Calculated properties

| Crystal | Space group | Case | Theory | Remark | Theoretical band gap E$_{g}$ [eV] | experiment |
|---|---|---|---|---|---|---|
| Cd3B2Pb3C2 | P-6m2 | - | r²SCAN | - | 0.0 | - |
| CuYS2 | Pnma | - | optB88-vdW | - | 1.1 | - |
| cubic Au$_{3}$Zn | Pm$\bar{3}$m | - | r²SCAN | - | 0.0 | - |
| tetragonal yttrium nickel borocarbide | I4/mmm | -3% [001] uniaxial strain | PBE | - | 0.0 | unstrained YNi2B2C (I4/mmm): band gap 0 eV (a metal, no gap) |
| tetragonal GeSiO$_{4}$ | P$\bar{4}$2$_{1}$m | - | LDA | - | 3.1 | - |
| monoclinic Ge$_{5}$C$_{3}$ | Cm | +3% biaxial strain parallel to (001), zero out-of-plane strain | PBEsol | - | 0.0 | - |
| rhombohedral Li$_{2}$ZrTeO$_{6}$ | R3 | - | WC | - | 2.8 | band gap 4.08 eV |
| Li2AuBi | F-43m | at 7.5 GPa | PBEsol+SOC | - | 0.0 | - |
| W2SiGe3 | Cm | - | PBEsol | - | 0.0 | - |
| tetragonal Ge$_{2}$CO$_{2}$ | I$\bar{4}$m2 | +0.5% isotropic strain within the (001) plane | PBE+D3(BJ) | - | 1.4 | - |
| zincblende SiGe | F$\bar{4}$3m | pressure: 4 GPa | PBE | - | 0.5 | Si0.5Ge0.5 (alloy, amorphous): optical gap 1.45 eV (film, hydrogenated a-Si,Ge:H, about 50 at.% Ge, glow discharge, Tauc plot) |
| tetragonal K$_{2}$SrH$_{2}$Br$_{2}$ | P4/mmm | pressure: 4 GPa | LDA | - | 2.4 | - |
| tetragonal GaAl$_{6}$BSb$_{8}$ | P$\bar{4}$2m | - | WC | doubtful: the gap is so narrow that the bands may be crossed or inverted | 0.1 | - |
| tetragonal zirconium dioxide | P4$_{2}$/nmc | sheared by +2.25% between the [110] and [001] axes | GW (G₀W₀@LDA) | - | 5.8 | unstrained ZrO2 (tetragonal, P42/nmc): band gap 5.8 eV |
| tetragonal Sr$_{3}$HfTi$_{2}$O$_{9}$ | P4/mmm | +1% isotropic strain within the (100) plane | HSE06 | - | 3.1 | - |
| orthorhombic SbB$_{7}$P$_{8}$ | Pmm2 | - | LDA | - | 0.0 | - |
| tetragonal calcium | I4/mmm | - | PBE+D3 | - | 0.0 | Ca (phase not stated): band gap 0 eV (metallic, no gap) |
| orthorhombic Ag$_{5}$InSnSb | Pmm2 | +3% isotropic strain within the (001) plane | PBE | - | 0.0 | - |
| TiMoAl6 | P4/mmm | +2% uniaxial strain along [001], other dimensions held | LDA | - | 0.0 | - |
| cubic LAO | Pm$\bar{3}$m | -2.25% biaxial strain parallel to (001), zero out-of-plane strain | HSE06@PBE | - | 5.0 | unstrained LaAlO3 (R-3c): band gap 5.6 eV (single crystal, optical measurement) |
| Pt4Ge3Si3 | P-6m2 | +3% uniaxial strain along [11-20], other dimensions held | PBE | - | 0.0 | - |
| rhombohedral In$_{3}$GaO$_{6}$ | R3 | +0.75% isotropic strain within the (0001) plane | HSE06@PBE | - | 2.9 | - |
| tetragonal divanadium nitride | I4$_{1}$/amd | sheared by +3.38% between the [110] and [001] axes | PBEsol | - | 0.0 | - |
| tetragonal Bi$_{2}$ScAlO$_{6}$ | P4/mmm | - | RPBE | - | 0.9 | - |